Simulation summary

Within DFT-PBEsol, Pt2SrB2 [Fddd] is found to have a computed VBM–CBM gap of 0.00 eV. C20H10N2 [P-1] (P = 6 GPa) was studied in r2SCAN+D4 (remark: doubtful: the cell isn't fully relaxed), where its conduction-band effective mass equals 1.84 m_0. Within optB88-vdW, KLiSn4Cl10 [I422] is found to have an E_form of -1.45 eV per atom. Ca2Ir3As4 [P4mm] (on the lattice of Ca2Co3As4) was studied in DFT (r2SCAN), where its average distance from each atom to its closest neighbor equals 2.537 angstrom and its average distance from the Ir site to its first coordination shell equals 2.438 angstrom. Al2Ga3N3P2 [Cm] was studied in hybrid DFT (HSE06), where its computed VBM–CBM gap equals 1.07 eV. Sc2ZrNiCu2Al3 [Amm2] was studied in DFT (r2SCAN), where its V/N equals 16.2 Å3/atom. Li8Cu [I4/mmm] (-2% biaxial strain in the (100) plane) was studied in DFT-PBEsol, where its computed VBM–CBM gap equals 0.00 eV. Cu3CaTe4 [P-43m] was studied in DFT (LDA), where its computed VBM–CBM gap equals 0.00 eV. Within HISS, Au4CoRu4 [I4/mmm] ((100) in-plane biaxial strain of -3.6%) (remark: doubtful: this method may have relaxed the cell to another structure than the given one) is found to have a V/N of 15.7 Å3/atom. Within optB88-vdW, CoFeRu4Sc6 [P4/mmm] (+3% uniaxial deformation along [100], cell otherwise fixed) is found to have a computed VBM–CBM gap of 0.00 eV. C16H8N2 [P-1] was studied in r2SCAN+D4, where its V/N equals 10.2 Å3/atom. In experiments on it, the volume is 10.40 Å³/atom (293 K, diffraction). Within DFT (LDA), GeSn3S6Te2 [P3m1] (remark: doubtful: it includes the strain energy of another functional's geometry) is found to have an E_form of -0.40 eV per atom. Ag3SeO3F3 [R3] was studied in SevenNet-0 (machine-learned potential), where its min. optical phonon freq. at Γ (imag. as negative) equals 17.98 cm^-1. Within HSE06+D3, SnGe2SSe5 [Cm] is found to have a minimum first-shell coordination distance d_min of Se of 2.529 angstrom and a longest Se–neighbour distance in the first coordination sphere of 2.684 angstrom. C10H8As3O6V [C2] was studied in r2SCAN+D3(BJ) (remark: doubtful), where its harmonic mean of the directional hole effective masses equals 4.241 m_0. Within hybrid DFT (HSE06), TlLi2AsI6 [R-3] is found to have a V/N of 38.3 Å3/atom. Within DFT (r2SCAN), Al2AuCo2IrMn2 [Imma] (remark: doubtful: it includes the strain energy of another functional's geometry) is found to have an E_form of -0.47 eV per atom. Within r2SCAN+rVV10, Ge8H26Al2N4 [P-1] is found to have an E_form of -0.02 eV per atom. Within DFT-PBEsol, Ga2NSb [P3m1] is found to have a lattice parameter a of 3.545 angstrom, a cell length c of 6.830 angstrom, a density of 6.148 g/cm^3, an average distance from each atom to its closest neighbor of 2.154 angstrom, a minimum first-shell coordination distance d_min of N of 1.949 angstrom and a longest N–neighbour distance in the first coordination sphere of 2.099 angstrom. Within TM, ordered MnIn0.5Ga0.5 [P4/mmm] is found to have a V/N of 14.8 Å3/atom. Within SG4, Ga3Nb4 [P6/mmm] (-0.5% axial strain in the [1-100] direction) is found to have a computed VBM–CBM gap of 0.00 eV. Within MGGAC, ordered Sn0.5Ge3.5C [I-4m2] is found to have a density of electronic states g(E) within roughly 0.2 eV on either side of the Fermi level of 0.177 states/eV per atom. YRuPO [P4/nmm] (+1% biaxial strain in the (001) plane) was studied in LDA+SOC, where its density of electronic states g(E) within roughly 0.2 eV on either side of the Fermi level equals 0.307 states/eV per atom. Within AM05, rock-salt ZnSe (P = 2 GPa) is found to have a density of electronic states g(E) within roughly 0.2 eV on either side of the Fermi level of 0.350 states/eV per atom and a mean carrier speed at the Fermi energy of 4.881 10⁵ m/s. ordered Mg0.75Zn0.25O [Pmmm] was studied in DFT-PBEsol (remark: without LO-TO splitting), where its top zone-centre optical mode equals 565 cm^-1. Within hybrid DFT (HSE06), BaLaFeBiO6 [Cm] is found to have a largest local spin magnetic moment μ_spin of 4.079 Bohr magnetons. AuF3 [C2/m] was studied in HSE06+D3(BJ), where its computed VBM–CBM gap equals 3.42 eV. Within DFT-PBEsol, AlOsRuZr [F-43m] (with the lattice vectors of ZrRuFeAl) is found to have a bulk modulus K of 287 GPa. Cu10AlCo [P-62m] was studied in DFT-PBEsol, where its reflectance at 589 nm equals 71.30 %, its extinction coefficient at 589 nm equals 4.143, its n at 193 nm equals 1.119 and its extinction coefficient at 193 nm equals 1.741. Zn3Fe2Mn [Cmmm] was studied in DFT (r2SCAN), where its computed VBM–CBM gap equals 0.00 eV. Ca5Se4Te [I4/m] was studied in DFT-PBEsol, where its E_form equals -1.94 eV per atom. Hg3SnS4 [Pmm2] was studied in DFT-PBEsol, where its harmonic mean of the directional hole effective masses equals 1.318 m_0 and its energy difference ΔE with respect to the I-42m ordered configuration equals 3.947 meV/atom.